{"compound": "ordered Ge0.5Si0.5O2", "space_group": "P321", "system": "+2% strain applied along the [0001] axis", "method": "PET-MAD-S 1.6+D3(BJ) (machine-learned potential)", "ΔE vs. the undeformed cell [meV atom⁻¹]": 3.809, "stress along the uniaxial loading direction (positive for tension) [GPa]": 3.749}
{"compound": "Al2 Ga5 In1 N8", "space_group": "I-4m2", "system": "(001) in-plane biaxial strain of +1%", "method": "DFT (PBEsol)", "calculated electronic band gap [eV]": 1.62}
{"compound": "Ni1 Pd1 Si1", "space_group": "P-62m", "method": "LAK", "remark": "doubtful: it includes the strain energy of another functional's geometry", "E_f [eV atom⁻¹]": -0.47}
{"compound": "Li2TaNbO6", "space_group": "R-3", "method": "vdW-DF-cx", "calculated electronic band gap [eV]": 2.72}
{"compound": "Al1 In1 O3", "space_group": "C2/m", "method": "DFT (PBE)", "calculated min. direct gap [eV]": 2.544}
{"compound": "Au1 Sb1 Se2", "space_group": "R3m", "method": "DFT (PBEsol)", "density ρ [g/cm^3]": 8.815, "mean nearest-neighbour distance [Å]": 2.723, "lattice parameter a [Å]": 3.957, "cell parameter along the c axis [Å]": 19.87, "mean first-shell distance at the Se site [Å]": 2.839}
{"compound": "Mo1 S2 Se2 W1", "space_group": "P3m1", "system": "(0001) in-plane biaxial strain of -1%", "method": "optB88-vdW", "orientationally averaged effective hole mass (harmonic average) [m₀]": 0.825}
{"compound": "Ge1 Sb2 Te4", "system": "isolated sheet", "method": "DFT-LDA", "remark": "doubtful", "electron affinity (EA) [eV]": 4.50}
{"compound": "B1 C1 Nb1 V1", "space_group": "R3m", "system": "+3% strain applied along the [0001] axis", "method": "DFT (PBE)", "density of states within about 0.2 eV of the Fermi energy [states/eV per atom]": 0.496, "average Fermi velocity [10⁵ m/s]": 3.559, "ΔE vs. the undeformed cell [meV atom⁻¹]": 9.274, "stress along the uniaxial loading direction (positive for tension) [GPa]": 9.837}
{"compound": "cassiterite (SnO2)", "system": "(001) biaxial strain, ε∥ = +3%, ε⊥ = 0", "method": "HSE06@PBE", "calculated min. direct gap [eV]": 2.191, "lab value": "unstrained SnO2 (P42/mnm): band gap = 3.62 eV (300 K)"}
{"compound": "ordered Cd0.5Hg0.5S", "space_group": "P3m1", "method": "r²SCAN+rVV10", "calculated min. direct gap [eV]": 0.505}
{"compound": "Hf1 O8 Si1 Sn2", "space_group": "Cmmm", "system": "(001) in-plane biaxial strain of +1.5%", "method": "DFT (PBEsol)", "orientationally averaged effective hole mass (harmonic average) [m₀]": 1.816, "ΔE vs. the undeformed cell [meV atom⁻¹]": 5.057, "average in-plane stress (tensile positive) [GPa]": 5.106}
{"compound": "Ba1 O1 S1 Sr1", "space_group": "P4/mmm", "method": "MACE-MPA-0+D3(BJ) (machine-learned potential)", "Voigt–Reuss–Hill shear modulus [GPa]": 32.14, "Young's modulus E in the Hill approximation [GPa]": 80.59, "single-crystal elastic constant C11 [GPa]": 109.5, "single-crystal elastic constant C12 [GPa]": 48.47, "single-crystal elastic constant C13 [GPa]": 19.63, "single-crystal elastic constant C33 [GPa]": 101.5}
{"compound": "Ga5 In1 N6", "space_group": "Cm", "system": "(001) biaxial strain, ε∥ = +1%, ε⊥ = 0", "method": "GFN1-xTB (tight binding)", "ΔE vs. the undeformed cell [meV atom⁻¹]": 1.839, "average in-plane stress (tensile positive) [GPa]": 2.102}
{"compound": "Al1 Ga2 Sb3", "space_group": "I-4m2", "method": "vdW-DF-cx", "incompressibility [GPa]": 51}
{"compound": "Na4CaCS", "space_group": "P-6m2", "system": "+3% shear strain between [11-20] and [0001]", "method": "CHGNet 0.3.0 (machine-learned potential)", "remark": "doubtful: it relaxed to a cell whose proportions differ from the given one's by over 8%", "ΔE vs. the undeformed cell [meV atom⁻¹]": 0.876, "τ_shear [GPa]": 0.377}
{"compound": "ordered WGe0.5Si1.5", "space_group": "Amm2", "system": "(001) in-plane biaxial strain of -1.5%", "method": "DFT (PBE)", "density of states within about 0.2 eV of the Fermi energy [states/eV per atom]": 0.127}
{"compound": "Ag2 Al2 Cu1 Ir1", "space_group": "P-4m2", "system": "under 8 GPa pressure", "method": "DFT (PBEsol)", "(V − V0)/V0 [%]": -5.880}
{"compound": "Ti2S3Se", "system": "sheet, on the lattice of Hf2S3Se", "method": "DFT (PBEsol)", "remark": "doubtful: the cells may differ in a second way, such as a distortion that only some of them made, so their differences needn't come from the stated change", "electron affinity (EA) [eV]": 5.54}
{"compound": "Ag3 K1 Se2", "space_group": "C2/m", "method": "DFT (PBEsol)", "volume [A^3/atom]": 23.1, "lab value": "volume = 23.98 Å³/atom (diffraction)"}
{"compound": "Co5 Fe1 Pd2", "space_group": "P3m1", "method": "MACE-MPA-0 (machine-learned potential)", "incompressibility [GPa]": 172}
{"compound": "Nb1 Sc1 Se4", "space_group": "P-6m2", "method": "optB86b-vdW", "calculated electronic band gap [eV]": 0.00}
{"compound": "D03 Fe3Ga", "system": "in the ferromagnetic phase", "method": "vdW-DF-cx", "density of states within about 0.4 eV of the Fermi energy [states/eV per atom]": 0.941, "spin polarization near the Fermi level [%]": -28.46, "maximum site-projected spin moment [Bohr magnetons]": 2.348, "lab value": "Fe3Ga (Fm-3m): ordered moment = 2.5 μB (for Fe)"}
{"compound": "Nb2O5", "space_group": "Cmmm", "system": "-1.2% uniaxial strain along [100]", "method": "DFT (PBE)", "ΔE vs. the undeformed cell [meV atom⁻¹]": 1.366, "stress along the uniaxial loading direction (positive for tension) [GPa]": -2.587}
{"compound": "Al3 Ni1 Pt1", "space_group": "P3m1", "system": "under 8 GPa pressure", "method": "r2SCAN meta-GGA", "volume [A^3/atom]": 14.1}
{"compound": "In1 P1", "space_group": "P-6m2", "method": "GFN1-xTB (tight binding)", "incompressibility [GPa]": 87, "lab value": "In1 P1 (F-43m): bulk modulus = 72.47 GPa"}
{"compound": "B2 N1 Sb1", "space_group": "P-3m1", "method": "rev-vdW-DF2", "E_f [eV atom⁻¹]": 1.52}
{"compound": "Ag2 Al1 In1 Te4", "space_group": "I-4", "method": "PBEsol+D3(BJ)", "calculated min. direct gap [eV]": 0.536}
{"compound": "Ni2 Si3 Ti2 Zr1", "space_group": "Pm", "method": "vdW-DF", "E_f [eV atom⁻¹]": -0.36}
{"compound": "S1 Se1 Sn1", "space_group": "Cc", "method": "PBE+D3(BJ)", "frequency of the lowest Γ-point optical mode (negative values denote imaginary frequencies) [1/cm]": 45.22}
{"compound": "Ge1 O1 Sb2 Si1", "space_group": "Cc", "system": "-2% strain applied along the [001] axis", "method": "DFT (PBEsol)", "volume [A^3/atom]": 22.8}
{"compound": "Au1 Lu1 S1 Se1", "space_group": "I41md", "method": "PET-MAD-S 1.6 (machine-learned potential)", "frequency of the lowest Γ-point optical mode (negative values denote imaginary frequencies) [1/cm]": -31.44}